Simulation summary

formula & symmetry & functional & computed band gap [eV] & measured \\
\hline
AgZn$_{7}$Ta$_{16}$O$_{48}$ & Cm, monoclinic & r2SCANh & 1.89 & - \\
Sr2ZnO3 & Pnma & HSE06 & 4.05 & - \\
PdTi$_{11}$O$_{24}$ & C222, orthorhombic & HSE06 & 3.10 & - \\
Sb3SeBr7 & P3m1 & HSE06 & 2.36 & - \\
Hg$_{2}$OCl$_{2}$ & P$\bar{1}$, triclinic & HSE06 & 2.74 & - \\
TlInCl$_{2}$ & P2$_{1}$3, cubic & HSE06 & 2.20 & - \\
ordered Mg$_{0.5}$Zn$_{0.5}$O & I4$_{1}$/amd, tetragonal & DD-RSH-CAM with spin-orbit coupling & 5.33 & Mg0.5Zn0.5O (alloy, P63mc): band gap = 4.5 eV (film) \\
CaCu$_{4}$Au$_{3}$O$_{12}$ & Im$\bar{3}$, cubic & r2SCAN & 0.00 & - \\
BaLa$_{2}$O$_{4}$ & P1, triclinic & HSE06 & 4.54 & - \\
Li$_{2}$Ag$_{9}$Te$_{2}$ & P$\bar{4}$m2, tetragonal & r2SCAN & 0.00 & - \\
Y3O3ClF2 & P-3m1 & r2SCAN+rVV10 & 2.91 & - \\
Ba4Sn3O10 & Cmce & HSE06 & 4.66 & - \\
KVO$_{2}$ & C2/m, monoclinic & r2SCAN+U & 0.91 & - \\
stannite-type Cu$_{2}$CdSnTe$_{4}$ & - & HSE06 & 0.69 & - \\
K$_{2}$CuAsS$_{4}$ & I$\bar{4}$, tetragonal & HSE06 & 2.57 & - \\
MgWO$_{4}$·H$_{2}$O & P2$_{1}$/c, monoclinic & HSE06 & 6.39 & - \\
Ag2HgSnS4 & I-4 & HSE06 & 1.09 & Ag2HgSnS4 (orthorhombic): band gap = 1.45 eV (77 K) \\
BiTa$_{7}$O$_{19}$ & P$\bar{6}$c2, hexagonal & r2SCAN & 3.57 & - \\
V$_{2}$W$_{2}$O$_{11}$ & P$\bar{1}$, triclinic & r2SCAN+D4 & 1.96 & - \\
SrHgO2 & R-3m & HSE06 & 3.97 & - \\
Ni$_{24}$Ru$_{3}$OsZn$_{4}$ & Amm2, orthorhombic & r2SCAN & 0.00 & - \\
Al$_{4}$SiC$_{4}$ & Pnma, orthorhombic & HSE06 & 2.03 & Al4SiC4 (hexagonal, P63mc): band gap = 2.4 eV (single crystal, UV-Vis-NIR transmittance) \\
ordered In$_{0.25}$Ga$_{0.75}$Te & Pm, monoclinic & r2SCAN+rVV10 & 1.16 & - \\
Pb$_{2}$O$_{3}$ & R3c, rhombohedral & G0W0 with spin-orbit coupling & 1.44 & - \\
ordered CsNaBiTe$_{0.5}$S$_{1.5}$ & Pc, monoclinic & HSE06 & 2.02 & - \\
Rb$_{2}$PtSe$_{2}$ & Immm, orthorhombic & G0W0 with spin-orbit coupling & 2.40 & - \\
scheelite-type SrZnF$_{4}$ & - & HSE06 & 7.61 & - \\
Ga$_{8}$BiAs$_{7}$ & F$\bar{4}$3m, cubic & HSE06 & 0.57 & - \\
ordered InSe$_{0.5}$S$_{0.5}$ & P3m1, trigonal & HSE06 & 0.94 & - \\
Li$_{2}$CaMgAl$_{2}$N$_{4}$ & P$\bar{1}$, triclinic & DD-r2SCANH & 5.24 & - \\
YBeSiO4(OH) & P21/c & r2SCAN & 5.59 & - \\
corundum-type Co$_{2}$O$_{3}$ & - & HSE06 & 3.64 & Co2O3 (phase not stated): band gap = 1.8 eV (approximate value) \\